Simulation summary

* ThOs<sub>2</sub>Ge<sub>2</sub> (I4/mmm): DFT-r2SCAN mean atomic volume 18.4 Å^3/atom
* LuNbO<sub>4</sub> (P-4m2): DFT-PBE computed E<sub>g</sub>^dir 2.099 eV
* Pb2SeTe (P4/mmm), at 1.5 GPa: DFT (LDA) C44 17.41 GPa, Poisson's ratio (Hill) 0.263, polycrystalline longitudinal sound velocity 3.415 km s⁻¹, shear sound speed (polycrystalline) 1.937 km s⁻¹, elastic Debye temperature θ<sub>D</sub> 208.9 K
* TlGeI<sub>3</sub> (R3m), uniaxial strain ∥ [0001]: +1.6%, transverse dimensions constant: GLLB-SC average electron effective mass 0.46 m₀
* Mn (I4/mmm): DFT-r2SCAN average DOS within approximately ±0.4 eV of the Fermi level 1.044 states/eV per atom, largest single-site spin moment (m<sub>max</sub>) 2.705 μ_B [experiment: Mn (I-43m): ordered moment 1.9 μB (for Mn)]
* WSnTe4 (P3m1): r2SCAN+rVV10+SOC (remark: doubtful: it includes the strain energy of another functional's geometry) ΔH<sub>f</sub> 0.12 eV atom⁻¹
* Ni<sub>6</sub>SnGeSi (P-6): MACE-MPA-0 (machine-learned potential) C44 58.09 GPa, Poisson's ratio (Hill) 0.386, polycrystalline longitudinal sound velocity 4.816 km s⁻¹, shear sound speed (polycrystalline) 2.078 km s⁻¹, elastic Debye temperature θ<sub>D</sub> 299.0 K
* ordered Hf<sub>0.25</sub>Zr<sub>0.75</sub>O<sub>2</sub> (Pmm2), uniaxial strain ∥ [010]: -1.6%: DFT-PBEsol a-axis length 3.613 Å, cell parameter along the b axis 7.041 Å, lattice parameter c 5.173 Å, D<sub>calc</sub> 7.321 g cm⁻³, average distance from each atom to its closest neighbor 2.064 Å, minimum distance from O to its nearest neighbors 2.049 Å
* BiSbSeTe2 (Cm): PET-MAD-S 1.6+D3(BJ) (machine-learned potential) (remark: without LO-TO splitting) highest-frequency Γ mode without LO–TO splitting 183 1/cm
* SrAu5 (P6/mmm): PET-OMat-S (machine-learned potential) ΔH<sub>f</sub> -0.47 eV atom⁻¹
* WMoO6 (P4mm), -2% biaxial strain in the (001) plane: DFT-PBEsol elastic strain energy 13.93 meV/atom, mean in-plane stress (negative in compression) -7.673 GPa
* TaW<sub>5</sub>Mo<sub>2</sub> (Pm), +2% equibiaxial strain in (010), other strain components zero: rev-vdW-DF2 average DOS within approximately ±0.2 eV of the Fermi level 0.442 states/eV per atom